Hf₂ZrS₆, two-dimensional (2D) nanosheet, both in-plane lattice constants changed by -1%
functional: DFT-PBEsol
mh* (harmonic average over directions): 0.235 m₀
E(ε) − E(0): 2.514 meV atom⁻¹
average in-plane stress (tensile positive): -1.020 N/m

CdCl₂ in R3̄m, #166, ε_biax = +4.5% in the (0001) plane
functional: HSE06@PBE
computed band gap: 4.33 eV
measured: unstrained CdCl2 (R-3m): band gap 6.4 eV (single crystal, near-normal-incidence reflectance)

Bi₄O₄Cl₃Br in Amm2, #38, biaxially strained by +3% in the (001) plane, cell otherwise fixed
functional: PBE+D3(BJ)
computed direct gap Eg,dir: 2.310 eV

GeSi3 in P3m1, -2% biaxial strain in the (10-10) plane
functional: DFT-PBE
remark: without LO-TO splitting
top zone-centre optical mode: 495 cm^-1
measured: Si0.75Ge0.25 (diamond-type random alloy, Fd-3m): highest zone-centre phonon 502 cm⁻¹ (film, 300 K, Raman scattering)

Ba₂TiZrO₆ in P4/mmm, #123, external pressure of 3 GPa
functional: CHGNet 0.3.0 (machine-learned potential)
average volume per atom: 14.0 Å³ per atom

Zr₂NTe in Pmm2, #25, ε_biax = -3% in the (100) plane
functional: DFT-PBE
electronic density of states near the Fermi level (within about 0.2 eV): 0.557 states/eV per atom
E(ε) − E(0): 30.62 meV atom⁻¹
average in-plane stress (tensile positive): -9.216 GPa

PbCdGeS₄ in I4̄, #82, ε_biax = +1.2% in the (001) plane
functional: HSE06@PBE
computed band gap: 2.85 eV

MgGeN₂ in P3m1, #156
functional: MS2
remark: without LO-TO splitting
top zone-centre optical mode: 816 cm^-1

cubic perovskite CsMnF₃
functional: DFT-r2SCAN
remark: not the ground state
average volume per atom: 16.1 Å³ per atom

NbRe₃S₆Se₂ in P3m1, #156
functional: PBE+D3(BJ)
average volume per atom: 17.8 Å³ per atom

LaPt₂GeSi in Pmm2, #25, ε_biax = +3% in the (100) plane
functional: DFT-PBEsol
electronic density of states near the Fermi level (within about 0.2 eV): 0.557 states/eV per atom
E(ε) − E(0): 22.68 meV atom⁻¹
average in-plane stress (tensile positive): 6.168 GPa

IrCo₂Ni in P4/mmm, #123, external pressure of 16 GPa
functional: DFT-PBE
unit-cell edge length a: 2.556 Å
density: 13.66 g/cm3
mean NN distance: 2.463 Å
shortest Ir nearest-neighbour distance: 2.553 Å
maximum distance from Ir to its first-shell neighbors: 2.556 Å
change in cell volume: -6.192 %